DFT results

GaAlNAs in R3m, no. 160, under uniaxial strain of +0.5% in the [0001] direction | PBE | cell volume per atom: 17 Å³ per atom
famatinite Ga₀.₇₅Al₀.₂₅As, biaxial ε∥ = +0.5%, (100) plane | PBEsol | cell volume per atom: 23 Å³ per atom
MgZn₂O₃ in P3m1, no. 156, biaxial ε∥ = +0.75%, (0001) plane | PET-MAD-S 1.6 (machine-learned potential) | cell volume per atom: 12 Å³ per atom
InAlO₃ in P6₃/mmc, no. 194, biaxial ε∥ = -0.75%, (0001) plane | LAK | cell volume per atom: 11 Å³ per atom
SnSiGe₂O₈ in P1̄, no. 2 | rigid-ion Morse (force field) | cell volume per atom: 10 Å³ per atom
2H-SiC in P63mc | PBEsol | cell volume per atom: 10 Å³ per atom; vs observed: volume 10.34 Å³/atom (diffraction)
MgZn₅O₆ in Cm, no. 8, biaxial ε∥ = -3.6%, (001) plane | PBE | cell volume per atom: 12 Å³ per atom
MnCo in Amm2, no. 38 | vdW-DF-C09 | cell volume per atom: 10 Å³ per atom
V6AsN2 in P312 | PET-OMAD-S (machine-learned potential) | cell volume per atom: 12 Å³ per atom
Mn₆GaBi in P6̄m2, no. 187 | PBE | cell volume per atom: 14 Å³ per atom
B2 TiCo in Pm-3m | EAM (force field) | cell volume per atom: 14 Å³ per atom
MoGeSi in I4mm, no. 107 | PBEsol | cell volume per atom: 14 Å³ per atom
hexagonal Mg2Ni in P6222 | EAM (force field) (remark: doubtful: it relaxed to a cell whose proportions differ from the given one's by over 8%) | cell volume per atom: 19 Å³ per atom; vs observed: volume 17.17 Å³/atom (diffraction)
ScAl₅N₆ in R3, no. 146, biaxial ε∥ = +1%, (112̄0) plane | LDA | cell volume per atom: 11 Å³ per atom
LiMg₂Zn in Fm3̄m, no. 225 | PET-OMat-S (machine-learned potential) | cell volume per atom: 18 Å³ per atom
GeTi₃O₈ in C2/m, no. 12 | MACE-MPA-0 (machine-learned potential) | cell volume per atom: 10 Å³ per atom
Ge3Si in P3m1, +1.2% biaxial strain in the (0001) plane | MACE-MPA-0 (machine-learned potential) | cell volume per atom: 23 Å³ per atom
CsLiNb₂Se₆ in R32, no. 155 | PET-MAD-S 1.6 (machine-learned potential) | cell volume per atom: 25 Å³ per atom
NaCl-type SnSe | LDA | cell volume per atom: 25 Å³ per atom; vs observed: volume 27.27 Å³/atom (diffraction)
TaSbS₅ in I4mm, no. 107 | SevenNet-l3i5 (machine-learned potential) | cell volume per atom: 38 Å³ per atom
In₂O₃ in Pbca, no. 61 | PET-MAD-S 1.6 (machine-learned potential) | cell volume per atom: 13 Å³ per atom; vs observed: In2O3 (R-3c): volume 12.61 Å³/atom (diffraction)
Hf₂NbO₆ in P3̄m1, no. 164, under uniaxial strain of -3.6% in the [0001] direction | PBE | cell volume per atom: 11 Å³ per atom
CuIn₂PS₂ in I4̄m2, no. 119 | PBEsol | cell volume per atom: 22 Å³ per atom
rutile NbO₂ in P4₂/mnm, no. 136 | PBE | cell volume per atom: 12 Å³ per atom; vs observed: NbO2 (I41/a): volume 11.69 Å³/atom (diffraction)
SrMnOS in Pmmm, no. 47 | PET-OMat-S (machine-learned potential) | cell volume per atom: 21 Å³ per atom
ZnGeN₂ in R3m, no. 160 | PET-OMAD-S+D3(BJ) (machine-learned potential) | cell volume per atom: 11 Å³ per atom; vs observed: ZnGeN2 (Pna21): volume 11.40 Å³/atom (diffraction)
Gd2O3 in P-4m2 | rigid-ion Morse (force field) | cell volume per atom: 18 Å³ per atom; vs observed: Gd2O3 (Ia-3): volume 15.70 Å³/atom (diffraction)
PbCaRu₂O₆ in I4̄2m, no. 121 | optB88-vdW | cell volume per atom: 12 Å³ per atom
Sb4AlP2As3 in I-4m2 | PBEsol | cell volume per atom: 27 Å³ per atom
SnMoSe₄ in P6̄m2, no. 187, biaxial ε∥ = -1%, (0001) plane | rev-vdW-DF2 | cell volume per atom: 23 Å³ per atom
rhombohedral BaTiO₃, under uniaxial strain of -0.5% in the [0001] direction | PBE | cell volume per atom: 13 Å³ per atom; vs observed: unstrained BaTiO3 (R3m): volume 12.84 Å³/atom (diffraction)
Al₃PAsSb in P3m1, no. 156 | LDA | cell volume per atom: 23 Å³ per atom